1. tetragonal Cu₂MnMgN (P4/mmm, #123): LDA N(E) within ~0.4 eV of E_F 0.428 states/eV per atom, largest local magnetic moment (spin contribution) 2.334 μ_B
2. HfTiAsP (P63mc): r2SCAN volume 17.5 Å³/atom
3. CoPd4Zn (P4/mmm): HSE06 calculated band-gap energy 0.00 eV
4. tetragonal MnLaGe (P4/nmm, #129), ε_[001] = -1%, uniaxial: BEEF-vdW calculated band-gap energy 0.00 eV
5. tetragonal PdCo₄Fe₅ (P4/mmm, #123): PBEsol formation energy from the elements -0.01 eV atom⁻¹
6. SiTe (Cmc21), +1.5% uniaxial strain along [001], other dimensions held: SCAN0 calculated band-gap energy 1.69 eV [experimental value: unstrained SiTe (amorphous): optical gap = 1.24 eV (mobility edge to mobility edge transition, pump-probe reflectivity)]
7. tetragonal Ge₂OF₂ (P4₂/nmc, #137): r2SCAN (remark: doubtful: it relaxed to a cell whose proportions differ from the given one's by over 8%) harmonic mean of the directional hole effective masses 1.081 m0
8. hcp Fe (P6₃/mmc, #194): WC volume 9.9 Å³/atom [experimental value: Fe (Im-3m): volume = 11.64 Å³/atom (10 K, diffraction)]
9. tetragonal AuNaF₄ (P4/mmm, #123): r2SCAN formation energy from the elements -1.54 eV atom⁻¹
10. trigonal Ru₂Mo₃V₄ (P3̄m1, #164), under 2 GPa pressure: M06-SX calculated band-gap energy 0.00 eV
11. orthorhombic TaAsTe (Immm, #71): r2SCAN lattice parameter along the a axis 3.660 angstrom, lattice parameter b 5.389 angstrom, c 12.90 angstrom, mass per unit volume 10.01 g/cm³, mean NN distance 2.766 angstrom
12. cubic ordered Hf₃Sn₀.₅Si₀.₅ (Pm3̄, #200), at the lattice parameters of Hf₆WSi: HSE06 N(E) within ~0.2 eV of E_F 0.911 states/eV per atom, polycrystalline shear modulus in the Voigt-Reuss-Hill approximation 51.24 GPa, isotropic Young's modulus in the Voigt–Reuss–Hill (VRH) scheme 135.7 GPa, C11 251.6 GPa, C12 66.70 GPa, C44 33.76 GPa
13. stannite-type CdCu₂GeTe₄, +2.4% equibiaxial strain in (001): LDA strain energy per atom 5.847 meV/atom, half-trace of the in-plane stress tensor (compression negative) 1.433 GPa
14. cubic Co₂CrGe (Fm3̄m, #225), -1.5% equibiaxial strain in (110): PBEsol+DMFT calculated band-gap energy 0.00 eV
15. hexagonal MoC (P6₃/mmc, #194): HSE12s+SOC N(E) within ~0.4 eV of E_F 0.267 states/eV per atom
16. rhombohedral Mo₂Ti₂HfN₅ (R3̄m, #166): r2SCAN formation energy from the elements -1.22 eV atom⁻¹